Calculated properties

At the r²SCAN level, V₄O₉ (Pnma) (+1.5% axial strain in the [010] direction) shows a mean atomic volume of 11.6 A^3/atom. Experimentally, unstrained V4O9 (Pnma) has a volume of 11.76 Å³/atom (diffraction).

According to GGA-PBEsol, AgBiS (P1) has a mean atomic volume of 24.9 A^3/atom.

At the r²SCAN+D4 level, Al₆Se₅S (P3m1) shows a mean atomic volume of 24.5 A^3/atom.

According to GFN1-xTB (tight binding), cobalt disilicide (Pnnm) has a mean atomic volume of 14.4 A^3/atom. Experiment gives CoSi2 (Fm-3m) a volume of 12.87 Å³/atom (diffraction).